PBEsol run on Nb2TaTiC4 (I-4m2, tetragonal) (remark: without LO-TO splitting) finished: top zone-centre optical mode = 662 cm^-1
r2SCAN run on W7Ta (Im-3m, cubic) (remark: without LO-TO splitting) finished: top zone-centre optical mode = 227 cm^-1
PBEsol run on AuK3O (Pm-3m, cubic) (remark: without LO-TO splitting) finished: top zone-centre optical mode = 241 cm^-1
r2SCAN run on AlNiCuTa (P4mm, tetragonal) (remark: without LO-TO splitting) finished: top zone-centre optical mode = 313 cm^-1
PBEsol run on wurtzite MgS (P63mc, hexagonal) (remark: without LO-TO splitting) finished: top zone-centre optical mode = 339 cm^-1; vs experiment: MgS (Fm-3m): highest zone-centre phonon = 240 cm⁻¹ (infrared spectroscopy)
PBEsol run on hexagonal Li3P, (0001) in-plane biaxial strain of +1% (remark: without LO-TO splitting) finished: top zone-centre optical mode = 492 cm^-1
PBEsol run on Cu3Au-type Cu3Pd, (001) in-plane biaxial strain of +0.8% (remark: without LO-TO splitting) finished: top zone-centre optical mode = 250 cm^-1
PBEsol run on LuPd2Sn (Fm-3m) (remark: without LO-TO splitting) finished: top zone-centre optical mode = 138 cm^-1
PET-OMAD-S (machine-learned potential) run on ordered CdSe0.25Te0.75 (P-4m2, tetragonal) (remark: without LO-TO splitting) finished: top zone-centre optical mode = 169 cm^-1
PBEsol run on γ-VH2 (remark: without LO-TO splitting) finished: top zone-centre optical mode = 1384 cm^-1
PBE run on wurtzite BAs (P63mc) (remark: without LO-TO splitting) finished: top zone-centre optical mode = 685 cm^-1; vs experiment: BAs (zinc blende, F-43m): highest zone-centre phonon = 697.7 cm⁻¹ (single crystal, Raman spectroscopy)
PET-OMat-S (machine-learned potential) run on hcp Cd, ε_[0001] = -0.8%, uniaxial (remark: doubtful: it relaxed to a cell whose proportions differ from the given one's by over 8%; without LO-TO splitting) finished: top zone-centre optical mode = 106 cm^-1
vdW-DF2 run on tetragonal BaO2 (I4/mmm) (remark: without LO-TO splitting) finished: top zone-centre optical mode = 775 cm^-1; vs experiment: highest zone-centre phonon = 843 cm⁻¹ (powder, Raman)
r2SCAN run on MgGeN2 (P3m1, trigonal) (remark: without LO-TO splitting) finished: top zone-centre optical mode = 844 cm^-1
r2SCAN run on CuIr (P-6m2, hexagonal) (remark: without LO-TO splitting) finished: top zone-centre optical mode = 244 cm^-1
PBEsol run on cubic K2SiF6 (Fm-3m) (remark: without LO-TO splitting) finished: top zone-centre optical mode = 724 cm^-1; vs experiment: highest zone-centre phonon = 722 cm⁻¹ (cubic, powder, infrared and INS)